Calculated properties

crystal, space group, system, theory, remark, highest zone-center phonon [cm-1], observed
B1 aluminum nitride, -, biaxially strained by +1.6% in the (111) plane, PBE+D2, without LO-TO splitting, 426, "AlN (F-43m): highest zone-centre phonon = 646 cm⁻¹ (film, infrared spectroscopic ellipsometry)"
RbLaS2, R-3m, +2% biaxial strain in the (0001) plane, r²SCAN, without LO-TO splitting, 230, -
Hg2SeS, "P-4m2, no. 115", "under biaxial strain of -3.6% in the (100) plane, other dimensions fixed", SevenNet-l3i5 (machine-learned potential), without LO-TO splitting, 243, -
matlockite (PbFCl), P4/nmm, -1.5% uniaxial strain along [001], GGA-PBEsol, without LO-TO splitting, 289, -
alpha-cristobalite silica, -, -, optB88-vdW, without LO-TO splitting, 1091, "highest zone-centre phonon = 1196 cm⁻¹ (powder, infrared spectroscopy)"
KNaPdH4, "I-4m2, no. 119", -, PET-OMAD-S (machine-learned potential), without LO-TO splitting, 1868, -
Cs3IBr2, "P-6m2, no. 187", -, PBEsol+D3(BJ), without LO-TO splitting, 106, -
SnSi3, "P-4m2, no. 115", biaxially strained by +1.5% in the (001) plane, DFT-LDA, without LO-TO splitting, 447, -
BaCuSF, P4/nmm, on the lattice of BaCuSeF, PET-MAD-S 1.6 (machine-learned potential), without LO-TO splitting, 270, -
Sn2Si3, "Cm, no. 8", "under biaxial strain of +2% in the (001) plane, other dimensions fixed", GGA-PBEsol, without LO-TO splitting, 444, -
TiNiSi4, "P2/c, no. 13", -, MACE-MPA-0 (machine-learned potential), without LO-TO splitting, 403, -
BaY2CoO5, "Immm, no. 71", -, SevenNet-0 (machine-learned potential), without LO-TO splitting, 631, -